Computed values

formula, symmetry, case, experiment, method, remark, result
Ge3SiC, Ima2, -, -, TPSS, doubtful: it includes the strain energy of another functional's geometry, formation energy from the elements 0.5 eV atom⁻¹
IF₅, No. 36, +2% biaxial strain in the (001) plane, -, MVS, -, theoretical band gap 6.0 eV
GdCu₂, No. 74, -1.5% biaxial strain in the (001) plane, -, DFT-PBEsol, -, D(E) averaged from about 0.2 eV below to about 0.2 eV above EF 0.709 states/eV per atom; spin polarization P close to the Fermi level -15.82 %; maximum site-projected spin moment 7.024 μ_B; strain-induced change in total energy 2.576 meV per atom; average in-plane stress (tensile positive) -1.487 GPa
OsHBr₂Cl₄, No. 12, -, -, HSE06+D3, -, theoretical band gap 1.9 eV
SiC, No. 156, +1% uniaxial strain along [1-100], unstrained SiC (phase not stated): hole mass 1 m_e (mean value), DFT (LDA), -, directional harmonic mean hole mass ⟨1/mh*⟩⁻¹ 0.672 mₑ; strain-induced change in total energy 1.492 meV per atom; σ_uniaxial (tensile > 0) 4.738 GPa
Sr2NiTeO6, I4/m, -, -, r²SCAN+rVV10, not the ground state, net spin moment 0.2 Bohr magnetons per atom
RuPt2NiAl4, Cmmm, -, -, SevenNet-l3i5 (machine-learned potential), -, cell volume per atom 14 A^3/atom
GeH₃BrClF, No. 62, -, -, DD-RSH-CAM, -, theoretical band gap 6.4 eV
vacancy-ordered double perovskite Rb₂TeCl₆, -, -, volume 29.77 Å³/atom (diffraction), SCAN, -, cell volume per atom 30 A^3/atom
Cd₅Mg₂Te₇, No. 160, -, -, DFT-r2SCAN, -, theoretical band gap 1.5 eV
TiCu₄Al₃, No. 123, -, -, PET-OMat-S (machine-learned potential), doubtful: it relaxed to a cell whose proportions differ from the given one's by over 8%, c44 79.92 GPa; Poisson's ratio (Hill) 0.352; longitudinal wave velocity of the polycrystalline aggregate 5.486 km s⁻¹; polycrystalline transverse sound velocity 2.623 km s⁻¹; Debye temperature (elastic) 367.7 K
Ta₂Ru, No. 12, -, -, DFT-HSE06, -, cell volume per atom 17 A^3/atom
GaAl4N2P3, R3m, +0.8% biaxial strain in the (10-10) plane, -, PET-MAD-S 1.6 (machine-learned potential), -, cell volume per atom 16 A^3/atom
Cr₅Mn, No. 65, -, -, DFT-PBEsol, -, formation energy from the elements 0.0 eV atom⁻¹
BaPO₃, No. 225, -, -, LAK, doubtful: it includes the strain energy of another functional's geometry, formation energy from the elements -2.0 eV atom⁻¹
Nb2CoCu, I4/mmm, +1.5% uniaxial strain along [110], -, DFT-r2SCAN, -, cell volume per atom 14 A^3/atom
V₂Pt₃S₄Se₆, No. 156, "+1.5% biaxial strain in the (0001) plane, other dimensions held", -, r²SCAN+D3(BJ), -, theoretical band gap 0.0 eV
scheelite-type ScVO4, I41/a, -1.6% uniaxial strain along [110], unstrained ScVO4 (I41/amd): density 3600 kg/m³, DFT-HSE06, -, cell length c 10.68 Å; crystal density 4.255 g/cm³; average nearest-neighbor distance 1.793 Å; shortest O–neighbor distance in the first coordination shell 1.705 Å; largest O–ligand distance in the first coordination shell 1.728 Å; average strain perpendicular to the loading direction 0.653 %
PtCo₃Ge₂, No. 187, -, -, PET-OMat-S (machine-learned potential), -, lowest zone-center optical phonon frequency (negative if imaginary) -32.42 cm⁻¹
Co₂Ir₂CuRu₂, No. 6, -, -, DFT-PBEsol, -, D(E) averaged from about 0.4 eV below to about 0.4 eV above EF 1.114 states/eV per atom; spin polarization P close to the Fermi level -18.03 %; maximum site-projected spin moment 1.776 μ_B
Ba₂PtO₂F₂, No. 139, -3.6% biaxial strain in the (110) plane, -, DFT-r2SCAN, -, theoretical band gap 0.0 eV
MnAl₆Ge₂, No. 189, on the lattice of MnAl6Si2, -, DFT-r2SCAN, -, D(E) averaged from about 0.2 eV below to about 0.2 eV above EF 0.269 states/eV per atom; Voigt–Reuss–Hill shear modulus 61.17 GPa; VRH-averaged elastic modulus E 155.9 GPa; c11 208.7 GPa; c12 84.89 GPa; c13 76.55 GPa
Mn₈Ge, No. 139, -0.8% biaxial strain in the (001) plane, -, DFT-HSE06, -, theoretical band gap 0.0 eV
VAu, No. 221, -, -, DFT-PBEsol, -, average Fermi velocity 4.068 10⁵ m/s; spin polarization P close to the Fermi level 15.78 %; maximum site-projected spin moment 1.905 μ_B
Hf3Zr3Ge2Si, P-62m, -, -, PET-OMat-S (machine-learned potential), -, formation energy from the elements -0.6 eV atom⁻¹
Ca5Au4Pb, P4/mmm, -, -, MS-B86bl, doubtful, D(E) averaged from about 0.2 eV below to about 0.2 eV above EF 0.527 states/eV per atom
Nb2C, P-3m1, "+2% biaxial strain in the (11-20) plane, other dimensions held", "unstrained NbC0.5 (alloy, orthorhombic): band gap 0 eV (a metal, no gap)", HSEsol, -, theoretical band gap 0.0 eV
YFe₂Al₂, No. 139, spins ferromagnetic, -, DFT (LDA), -, D(E) averaged from about 0.4 eV below to about 0.4 eV above EF 1.026 states/eV per atom; spin polarization P close to the Fermi level -29.04 %; maximum site-projected spin moment 1.021 μ_B
Hg₃S₂Se, No. 119, -, -, SG4, -, cell volume per atom 27 A^3/atom
VMo₈, No. 139, -, -, DFT-PBEsol, -, D(E) averaged from about 0.2 eV below to about 0.2 eV above EF 0.559 states/eV per atom
TiMoCo3Pt3, P-4m2, on the lattice of TiMoCo3Al3, -, DFT-r2SCAN, -, D(E) averaged from about 0.2 eV below to about 0.2 eV above EF 0.708 states/eV per atom; spin polarization P close to the Fermi level -42.59 %; maximum site-projected spin moment 1.634 μ_B
ordered TiS₁.₂Te₀.₈, No. 156, -, -, rev-vdW-DF2, -, formation energy from the elements -1.2 eV atom⁻¹